rhombohedral Pb4TeF6 (R-3m) by HSE06 with spin-orbit coupling → computed E_gap 1.68 eV
orthorhombic CsNdCuTe3 (Cmcm), wavelength: 1550, thickness: 10 by r²SCAN, for the best-conducting or the mean polarisation (remark: above a zero of ε1 at 1.41 eV that is too damped to count) → lowest plasmon energy (best-conducting or mean polarization) 10.93 eV
baddeleyite-type titanium dioxide (P21/c) by r²SCANh → computed E_gap 3.59 eV [experiment: TiO2 (anatase, I41/amd): band gap = 3.14 eV (powder, single-beam photoacoustic spectroscopy)]
orthorhombic MgZnBe3S5 (Imm2), temperature: 300, grain: 20 by Boltzmann equation in PET-MAD, on a structure that the potential relaxed and DFT didn't → average lattice thermal conductivity at 300 K from the Boltzmann transport equation with a machine-learned potential 22.45 W/(m·K), largest principal value of the lattice thermal conductivity tensor at 300 K (machine learning interatomic potential, phonon BTE) 28.04 W/(m·K), lowest principal lattice thermal conductivity (LTC) at 300 K from a phonon BTE calculation with a machine learning potential (MLP) 11.90 W/(m·K), ratio of maximum to minimum directional lattice thermal conductivity at 300 K from the Boltzmann transport equation with a machine learning interatomic potential 2.36, isotopically pure mean κ_L at 300 K (MLIP, BTE) 23.63 W/(m·K), phonon ⟨Γ/ω⟩ at 300 K (MLIP, BTE) 0.62 %